First-principles data

r2SCAN predicts that NaLa2Th2B (P-3m1) has a modulus of rigidity (G) of 15 GPa and a Young's modulus of elasticity of 36 GPa.

r2SCAN predicts that Zn$_{3}$Rh$_{2}$TiO$_{8}$ (C2/m, #12) has a magnetization M of 0.0 μ_B/atom.

r2SCAN gives Ba$_{2}$Sr$_{2}$Ca$_{2}$H$_{7}$Cl$_{4}$F (Pmm2, #25) a bulk modulus B of 43 GPa.

r2SCAN gives BaZnS$_{2}$ (Pnma, #62) a formation energy per atom of -1.7 eV atom⁻¹.

RPBE predicts that long-period superstructure epsilon-Cu$_{3}$Sn(010) has a RPBE adsorption energy of O of 1.18 eV.

r2SCAN gives Ni$_{2}$PtGa$_{3}$(106) (P2$_{1}$2$_{1}$2$_{1}$, #19) (spin polarisation off) a surface energy σ of 1.5 J/m².

r2SCAN+U+rVV10 gives Mo$_{2}$Re$_{2}$O$_{13}$ (Cmc2$_{1}$, #36) a bulk modulus B of 42 GPa.

r2SCAN gives calcium iridate (R$\bar{3}$, #148) a bulk modulus B of 152 GPa. As measured, CaIrO3 (Cmcm) has a bulk modulus of 181 GPa (single crystal, single-crystal compression to 8 GPa).

r2SCAN+rVV10 gives (CO2)(TeF6)2 (C2/m) a formation energy per atom of -2.1 eV atom⁻¹.

r2SCAN predicts that Ta$_{27}$Fe$_{24}$Si (R$\bar{3}$m, #166) has a largest atomic magnetic moment of 2.28 μ_B, a magnetization of 0.00 T, an abs(P(E$_{F}$)) of 0.00 % and an energy gain of the FM state over the most stable alternative spin configuration of -32 meV per magnetic atom.

r2SCAN gives Pt$_{2}$CuAl (P4/mmm, #123) a formation energy per atom of -0.7 eV atom⁻¹.

r2SCAN+U gives NiTi7V7O24(PO4) (P1) a modulus of rigidity (G) of 58 GPa and a Young's modulus of elasticity of 151 GPa.